Computed values

We ran DFT-PBE on trigonal AlCu<sub>2</sub>GaO<sub>4</sub> (space group P-3m1) ((0001) plane strained biaxially by +3%) and found that its lattice constant a is 3.037 Å, its c lattice constant is 11.35 Å, its calculated density is 5.271 g/cm3, its mean NN distance is 1.902 Å, its shortest Cu–X distance (X in the first shell) is 1.867 Å and its largest Cu–ligand distance in the first coordination shell is 1.871 Å.

We ran PBE+D3(BJ) on rhombohedral Al<sub>2</sub>SSe (space group R3m) (under an applied pressure of 1.5 GPa) and found that its volume per atom is 22 Å³/atom.

When InLiO (space group P4/mmm) is calculated with PW91, the density of states within about 0.2 eV of the Fermi energy is 0.163 states/eV per atom.

We ran PET-MAD-S 1.6 (machine-learned potential) on trigonal Cd<sub>3</sub>Hg<sub>3</sub>Se<sub>2</sub>Te<sub>4</sub> (space group P3m1) (remark: without LO-TO splitting) and found that its highest-frequency Γ mode without LO–TO splitting is 176 cm⁻¹.

We ran PET-OMAD-S (machine-learned potential) on tetragonal O<sub>5</sub>SiZn<sub>3</sub> (space group P4/nmm) and found that its volume per atom is 11 Å³/atom.

When hexagonal MoSe<sub>4</sub>Sn (space group P-6m2) ((0001) plane strained biaxially by -1%) is calculated with rev-vdW-DF2, the ε<sub>⊥</sub> (normal to the (0001) plane) is 1.086 %.

When MgGeN2 (space group P3m1) (+3% biaxial strain in the (0001) plane, other dimensions held) is calculated with RPBE, the lowest Γ-point phonon frequency excluding acoustic modes (imaginary reported as negative) is 159.7 cm⁻¹.

We ran DFT-r2SCAN on TiPt3Al6 (space group Amm2) (at 5 GPa) and found that its density of states within about 0.2 eV of the Fermi energy is 0.328 states/eV per atom, its electron spin polarization in an energy window around E<sub>F</sub> is -4.83 % and its maximum local spin moment is 1.135 μB.

We ran DFT (LDA) on tetragonal CuTe<sub>2</sub>Y (space group P-4m2) (cell parameters taken from CuBiTe<sub>2</sub>) and found that its computed minimum vertical band gap is 1.565 eV.

When tetragonal Ba<sub>2</sub>O<sub>6</sub>PbZr (space group P4/mmm) is calculated with DFT-r2SCAN (remark: doubtful), the orientationally averaged effective hole mass (harmonic average) is 0.588 mₑ.

We ran SevenNet-l3i5 (machine-learned potential) on CuAu-type As<sub>2</sub>GaIn ((001) plane strained biaxially by +0.75%) and found that its energy relative to the unstrained structure is 0.722 meV per atom and its average in-plane stress (σ<sub>xx</sub> + σ<sub>yy</sub>)/2 (tensile > 0) is 0.575 GPa.

When monoclinic Li<sub>4</sub>Mn<sub>3</sub>Nb<sub>3</sub>O<sub>16</sub>Te<sub>2</sub> (space group Cm) is calculated with DFT-r2SCAN (remark: not the ground state), the magnetic moment is 0.5 Bohr magnetons per atom.

We ran TPSS on C14 Laves phase Fe<sub>2</sub>Nb (space group P6<sub>3</sub>/mmc) (under biaxial strain of -4.5% in the (0001) plane, other dimensions fixed) (remark: doubtful) and found that its density of states within about 0.4 eV of the Fermi energy is 1.111 states/eV per atom, its electron spin polarization in an energy window around E<sub>F</sub> is 7.24 % and its maximum local spin moment is 0.828 μB.

When orthorhombic TaW<sub>7</sub> (space group Cmmm) is calculated with optB88-vdW, the density of states within about 0.2 eV of the Fermi energy is 0.414 states/eV per atom.

When trigonal C<sub>2</sub>PbSi (space group P3m1) is calculated with GW (G₀W₀@PBEsol), the computed minimum vertical band gap is 1.379 eV.

When trigonal AlGaP<sub>2</sub> (space group P3m1) is calculated with PET-OMat-S+D3(BJ) (machine-learned potential), the volume per atom is 20 Å³/atom.

When monoclinic B<sub>4</sub>Fe<sub>9</sub>Rh<sub>3</sub> (space group Pm) is calculated with DFT-PBE, the magnetic moment is 1.3 Bohr magnetons per atom.

We ran DFT-PBEsol on tetragonal Al<sub>2</sub>GaInSb<sub>4</sub> (space group P-42m) and found that its formation enthalpy is -0.1 eV/atom.

When rhombohedral Fe<sub>2</sub>LaO<sub>6</sub>Sb (space group R32) is calculated with DFT-PBE (remark: not the ground state), the volume per atom is 12 Å³/atom.

We ran DFT-PBE on orthorhombic Mo<sub>3</sub>W (space group Cmmm) (-4.5% [010] uniaxial strain) and found that its computed band gap is 0.0 eV.

When tetragonal O<sub>6</sub>TiWYb (space group P4mm) is calculated with DFT-PBEsol, the volume per atom is 13 Å³/atom.

We ran optB88-vdW on double perovskite Ba2MgWO6 (space group Fm-3m) (-1.6% biaxial strain in the (001) plane) and found that its computed band gap is 2.7 eV.

We ran optB88-vdW on potarite (HgPd) and found that its density of states within about 0.2 eV of the Fermi energy is 0.256 states/eV per atom, its average v<sub>F</sub> is 9.943 10⁵ m/s, its free-carrier plasma energy averaged over all directions is 6.758 eV, its unscreened plasma energy in the basal plane is 6.004 eV, its free-carrier plasma energy in the c direction is 8.057 eV and its directionally averaged resistivity–mean free path product is 12.25 10⁻¹⁶ Ω m².

We ran DFT-PBE on orthorhombic AuInMg<sub>2</sub> (space group Pmm2) ((010) plane strained biaxially by +2%) and found that its volume per atom is 22 Å³/atom.

Experiment gives CoPt (P4/mmm) an ordered moment of 1.7 μB (for Co, on a powder). When CoPt (space group Pm-3m) (on the lattice of CoTi) is calculated with PW91, the density of states within about 0.2 eV of the Fermi energy is 1.761 states/eV per atom, the average v<sub>F</sub> is 2.268 10⁵ m/s, the electron spin polarization in an energy window around E<sub>F</sub> is -80.39 % and the maximum local spin moment is 1.867 μB.

When a 2D form of CoNbTe<sub>2</sub> (-1% in-plane biaxial strain) is calculated with MACE-MPA-0 (machine-learned potential) (remark: without LO-TO splitting), the highest-frequency Γ mode without LO–TO splitting is 252 cm⁻¹.

When trigonal CdTe<sub>2</sub>Zn (space group P3m1) (-0.8% [1-100] uniaxial strain) is calculated with HSE06@PBE, the computed minimum vertical band gap is 1.544 eV.

We ran DFT-PBEsol on Ga2AlP2As (space group P3m1) and found that its C13 is 39.70 GPa, its C33 is 162.0 GPa, its C44 is 41.51 GPa, its Voigt-Reuss-Hill Poisson ratio ν<sub>VRH</sub> is 0.254, its Vickers hardness (empirical model) is 7.151 GPa and its longitudinal wave speed c<sub>L</sub> in a polycrystal is 5.998 km/s.

We ran DFT-PBE on rhombohedral AlGaO<sub>3</sub> (space group R-3c) and found that its volume per atom is 10 Å³/atom.

When tetragonal InO<sub>6</sub>RbZr<sub>2</sub> (space group I-42m) is calculated with HSE06@PBE, the computed minimum vertical band gap is 3.129 eV.

When ordered Ba0.5Ca0.5ZrO3 (space group Pm, No. 6) is calculated with DFT-PBEsol (remark: doubtful), the orientationally averaged effective hole mass (harmonic average) is 1.691 mₑ.

When cubic CsH<sub>3</sub>Mo (space group Pm-3m) is calculated with DFT-PBEsol, the formation enthalpy is 0.5 eV/atom.